DFT results

At the PBEsol level, ScGaAlN3 in P3m1 shows a K0 of 172 GPa.

According to r2SCAN, Ge2BiSbS5 in Cm (-1% uniaxial strain along [001]) has a unit cell dimension a of 12.33 Å, a b lattice parameter of 5.516 Å, a lattice constant c of 8.607 Å, a density of 4.737 g/cm^3, a mean nearest-neighbour (NN) spacing of 2.467 Å and a shortest Ge nearest-neighbour distance of 2.349 Å.

According to optB88-vdW, an ultrathin sheet of GeSe (uniaxial strain of -0.8% in the sheet plane, transverse to the shortest primitive vector) (remark: doubtful) has an E_vac − E_VBM of 6.26 eV.

At the LDA (VWN) level, the hafnium tin sulfide HfSnS4 in P3m1 shows a CBM effective mass of 0.55 m_0.

At the PET-OMat-S (machine-learned potential) level, Zr3Mn in P4/mmm shows an isotropic shear modulus μ (Hill approximation) of 17.95 GPa, a Hill-averaged Young's modulus of 50.83 GPa and an isotropic Poisson ratio (VRH) of 0.416.

According to PBEsol, the gold aluminum titanium oxide AuAlTi2O6 in Pmm2 (under an applied pressure of 5 GPa) has a distance from Al to its farthest first-shell neighbor of 1.833 Å and a relative volume change of -18.18 %.

According to PBE+D3(BJ), ordered W0.25Mo0.75Te2 in Pm has a unit cell dimension a of 6.314 Å, a b lattice parameter of 3.476 Å, a lattice constant c of 13.35 Å, a density of 8.479 g/cm^3, a mean nearest-neighbour (NN) spacing of 2.733 Å and an interaxial angle β in the conventional cell of 94.00 degrees.

According to PBE, ordered Zr0.5Ti0.5Si in P2_1/m (+1% (010) biaxial strain) has a distance from Si to its farthest first-shell neighbor of 2.896 Å and an out-of-plane strain normal to (010) of -0.741 %.

When RbI (Fm-3m) is measured, the volume is 49.47 Å³/atom (diffraction). At the rSCAN level, rock-salt RbI in Fm-3m shows an average volume per atom of 50.8 Å³/atom.

According to rev-vdW-DF2, Ga3B3N5As in P3m1 (under an applied pressure of 2 GPa) has a density of states within about 0.4 eV of the Fermi energy of 0.131 states/eV per atom.

At the PBE level, the lead titanium tin oxide Pb2TiSnO6 in P4/mmm shows a K0 of 150 GPa.

According to PBE, Mg2STe in P3m1 (+2.4% biaxial strain in the (11-20) plane, other dimensions held) has a mean nearest-neighbour (NN) spacing of 2.590 Å, a shortest Te nearest-neighbour distance of 2.772 Å and a distance from Te to its farthest first-shell neighbor of 2.875 Å.

At the PBE level, KMoAsCl2 in P-6m2 (on the lattice of KTiAsCl2) shows a net magnetic moment μ of 0.25 μB per atom.

In experiments on unstrained BiSbSe2Te (alloy, R-3m), the band gap is 0.16 eV (300 K, onset of infrared transmittance). According to HSE06@PBE, BiSbSe2Te in R3m (-1% uniaxial strain along [1-100]) (remark: doubtful: the gap is so narrow that the bands may be crossed or inverted) has a calculated electronic band gap of 0.06 eV.

At the MACE-MPA-0 (machine-learned potential) level, Co3NiFe4 in Im-3m shows an average volume per atom of 11.7 Å³/atom.

When HgTe (F-43m) is measured, the longitudinal speed of sound is 2.76 km/s (298 K) and the Debye temperature is 142 K (zinc blende, from elastic constants). At the WC level, coloradoite (HgTe) shows a longitudinal wave velocity of the polycrystalline aggregate of 2.781 km s⁻¹, an aggregate shear-wave velocity VS of 1.325 km s⁻¹ and a Debye characteristic temperature from elastic data of 135.7 K.